CdO6Zn5 [P3m1, no. 156]; DFT-PBEsol (remark: doubtful: the gap is so narrow that the bands may be crossed or inverted); theoretical lowest direct bandgap: 0.134 eV
AgHgO [F-43m, no. 216]; SevenNet-0 (machine-learned potential) (remark: without LO-TO splitting); ω_max(Γ): 96 1/cm
WTiO4 [C2/m], -1% biaxial strain in the (001) plane; DFT-PBE; cell parameter a: 9.829 Å; lattice constant b: 3.783 Å; unit cell dimension c: 7.968 Å; ρ: 7.010 g/cc; average nearest-neighbour interatomic distance: 1.954 Å; minimum first-shell coordination distance d_min of Ti: 1.919 Å
fcc metallic lead, at 1 GPa; DFT-PBEsol; theoretical energy gap: 0.0 eV [experiment: Pb (Fm-3m) at ambient pressure: band gap = 0 eV (a metal, no gap)]
BaO6SnTi2 [Amm2, no. 38]; DFT-PBEsol; ρ: 5.701 g/cc; average nearest-neighbour interatomic distance: 2.000 Å; cell parameter a: 3.893 Å; lattice constant b: 7.794 Å; unit cell dimension c: 8.595 Å; average Sn-site bond length (12 nearest neighbors): 2.846 Å
SbSe2 [C2/c, no. 15]; DFT-PBEsol; theoretical energy gap: 0.2 eV
Al3AsPSb [P3m1, no. 156]; PET-OMat-S (machine-learned potential); E_form: -0.4 eV/atom
GeO8Sn3 [I-42m, no. 121], at 5 GPa; DFT-PBEsol; volume per atom: 11 Å³ per atom
tetragonal silver(I) iodide [P4/nmm, no. 129], +3% biaxial strain in the (001) plane; PBE+D3; lowest optical-branch frequency at the BZ center (negative for an imaginary mode): -32.44 1/cm
Ga8Gd3IrRu2 [Immm, no. 71]; PBE+U; volume per atom: 19 Å³ per atom
B4Hf5N [R-3m, no. 166]; MACE-MPA-0 (machine-learned potential) (remark: without LO-TO splitting); ω_max(Γ): 496 1/cm
Ba2LaSbO6 [R-3], +1.5% shear strain between [1-100] and [11-20]; DFT-PBEsol (remark: doubtful); electron effective mass: 0.62 mₑ
C6Si5Sn [P3m1, no. 156]; DFT-PBE; volume per atom: 11 Å³ per atom
B2NP [Cmm2], at 1.5 GPa; PET-OMAD-S+D3(BJ) (machine-learned potential) (remark: without LO-TO splitting); ω_max(Γ): 1226 1/cm
Hf3O8Zr [Immm, no. 71], on the lattice of ZrTi3O8; DFT-r2SCAN; electron effective mass: 0.72 mₑ
In4Al2P3Sb3 [Cm]; PET-OMat-S (machine-learned potential); volume per atom: 29 Å³ per atom
CrB-type calcium monosilicide, at 4 GPa; PET-OMat-S (machine-learned potential) (remark: without LO-TO splitting); ω_max(Γ): 410 1/cm [experiment: CaSi (Cmcm): highest zone-centre phonon = 355.9 cm⁻¹ (film, micro-Raman at room temperature)]
MnNa5O5 [C2/c, no. 15], spins alternating (001) planes; DFT-PBE; largest local magnetic moment (spin contribution): 1.565 Bohr magnetons
Ni3Cu3Sn2 [Pm], at 9 GPa; DFT-PBE; cell parameter a: 5.255 Å; lattice constant b: 4.248 Å; unit cell dimension c: 5.299 Å; ρ: 9.686 g/cc; average nearest-neighbour interatomic distance: 2.540 Å; minimum first-shell coordination distance d_min of Ni: 2.534 Å
S7SeTi2V2 [Pm, no. 6]; PBE+D3(BJ); E_form: -1.1 eV/atom
BiIn3Se2Te4 [Imm2, no. 44]; DFT-PBEsol (remark: doubtful); electronic density of states near the Fermi level (within about 0.2 eV): 0.551 states/eV per atom
Al2PAs [R3m]; SCAN; electron effective mass: 0.33 mₑ
GaInS2 [P-6m2, no. 187], -2.25% uniaxial strain along [1-100]; PBE+D3; harmonic mean of the directional hole effective masses: 0.376 mₑ
AsGaInSb [Pmm2, no. 25]; DFT (LDA); volume per atom: 28 Å³ per atom
LuNaO6Ti2 [Amm2, no. 38], at 5 GPa; DFT-PBE (remark: doubtful: the k-points may have missed a band edge, or a crossing of bands); electron effective mass: 1.57 mₑ
anti-CdI2-type dititanium oxide, -4.5% biaxial strain in the (0001) plane; DFT-PBE (remark: without LO-TO splitting); ω_max(Γ): 508 1/cm
CSi9 [Cm, no. 8], -3.6% uniaxial strain along [001], other dimensions held; PW91 (remark: doubtful); electronic density of states near the Fermi level (within about 0.2 eV): 0.042 states/eV per atom
Al7Co4Cu3 [P3m1, no. 156], -1.6% uniaxial strain along [11-20]; DFT-PBE; volume per atom: 13 Å³ per atom
Sn3BrI5 [P3m1]; rVV10; electron effective mass: 0.39 mₑ
Cs2AgBiCl6 double perovskite [Fm-3m], -2.4% biaxial strain in the (111) plane; CHGNet 0.3.0 (machine-learned potential); energy relative to the unstrained structure: 2.055 meV atom⁻¹; average in-plane stress (σxx + σyy)/2 (tensile > 0): -0.443 GPa
Al2InN4Y [Pmm2, no. 25]; DFT (LDA); electron effective mass: 0.30 mₑ
MgSiO3 [Pbcn], -2.4% biaxial strain in the (001) plane; PET-OMAD-S+D3(BJ) (machine-learned potential); volume per atom: 10 Å³ per atom [experiment: unstrained MgSiO3 (Pbcn): volume = 10.75 Å³/atom (diffraction)]